## Cd5S2Se2Te in P1, #1, neutral missing Cd atom (VCd) (next to 3 S and 1 Se), simulation box of 30 atoms
HSE06 results
remark: doubtful: the run may have ended in a false, metastable or unconverged electronic or spin state
calculated widest band gap in the vicinity of the Fermi level: 1.603 eV
calculated energy of the lowest unoccupied state relative to the highest occupied state: 0.000 eV

## α-GeSe, Mn-on-Ge substitution (MnGe), 1 of 16 replaced
evGW0@r2SCAN results
calculated widest band gap in the vicinity of the Fermi level: 1.343 eV
calculated energy of the lowest unoccupied state relative to the highest occupied state: 1.343 eV
measured: undoped GeSe (orthorhombic, Pnma): band gap 1.14 eV (single crystal)

## AgCu2PS4 in Pmn21, Hf substituting for Cu, 12.5% Hf
HSE06 results
calculated widest band gap in the vicinity of the Fermi level: 1.250 eV
calculated energy of the lowest unoccupied state relative to the highest occupied state: 0.000 eV

## Zn2Si2As3Sb in C2, #5, Se-on-Sb substitution (SeSb), 1 of 4 replaced
HSE06 results
calculated widest band gap in the vicinity of the Fermi level: 1.065 eV
calculated energy of the lowest unoccupied state relative to the highest occupied state: 0.000 eV

## AuSbTe in C2/c, #15, S-on-Te substitution (STe), 1 of 12 replaced
DD-r2SCANH results
calculated widest band gap in the vicinity of the Fermi level: 0.769 eV
calculated energy of the lowest unoccupied state relative to the highest occupied state: 0.769 eV

## Na5Co2S4Br in I4mm, #107
HSE06 results
calculated widest band gap in the vicinity of the Fermi level: 3.560 eV
calculated energy of the lowest unoccupied state relative to the highest occupied state: 3.560 eV
largest single-site spin moment (m_max): 2.412 Bohr magnetons

## M-type YTaO4, Sr-on-Ta substitution (SrTa), 1 of 4 replaced
optB86b-vdW results
calculated widest band gap in the vicinity of the Fermi level: 3.100 eV
calculated energy of the lowest unoccupied state relative to the highest occupied state: 0.000 eV
measured: undoped YTaO4 (C2/c): band gap 5.0 eV (transmittance)

## cadmium zinc telluride Cd2ZnTe3 in Pm, #6
HSE12 results
calculated widest band gap in the vicinity of the Fermi level: 1.919 eV
calculated energy of the lowest unoccupied state relative to the highest occupied state: 1.919 eV

## potassium silver selenide KAgSe in P4/nmm, #129, neutral missing Ag atom (VAg), simulation box of 24 atoms
TASK results
calculated widest band gap in the vicinity of the Fermi level: 2.349 eV
calculated energy of the lowest unoccupied state relative to the highest occupied state: 0.000 eV

## Ge3Si3N8 in P-6, #174
DD-r2SCANH results
calculated widest band gap in the vicinity of the Fermi level: 5.593 eV
calculated energy of the lowest unoccupied state relative to the highest occupied state: 5.593 eV

## CaAl2O4 in P21/m, Hg substituting for Al (site 2 of 2), 1 in 16
rev-vdW-DF2 results
calculated widest band gap in the vicinity of the Fermi level: 3.204 eV
calculated energy of the lowest unoccupied state relative to the highest occupied state: 0.437 eV

## potassium thallium sulfide KTlS in P21/m, #11, neutral Tl on the K site (TlK), simulation box of 36 atoms
DD-RSH-CAM results
calculated widest band gap in the vicinity of the Fermi level: 2.804 eV
calculated energy of the lowest unoccupied state relative to the highest occupied state: 2.804 eV

## InAlSe3 in Cmc21
evGW@r2SCAN results
calculated widest band gap in the vicinity of the Fermi level: 2.208 eV
calculated energy of the lowest unoccupied state relative to the highest occupied state: 2.208 eV

## LiNbO3-type ZnGeO3, Te-on-Zn substitution (TeZn), 1 of 8 replaced
HSE06 results
calculated widest band gap in the vicinity of the Fermi level: 2.120 eV
calculated energy of the lowest unoccupied state relative to the highest occupied state: 2.120 eV

## Sr3Lu4O9 in R3, Zr substituting for Lu (site 3 of 4), 1 in 8
HSE06 results
calculated widest band gap in the vicinity of the Fermi level: 3.664 eV
calculated energy of the lowest unoccupied state relative to the highest occupied state: 0.991 eV
total spin moment per cell: 1 Bohr magnetons
largest single-site spin moment (m_max): 0.059 Bohr magnetons

## Mo2S3Te in C2/m, #12
rVV10 results
calculated widest band gap in the vicinity of the Fermi level: 0.463 eV
calculated energy of the lowest unoccupied state relative to the highest occupied state: 0.463 eV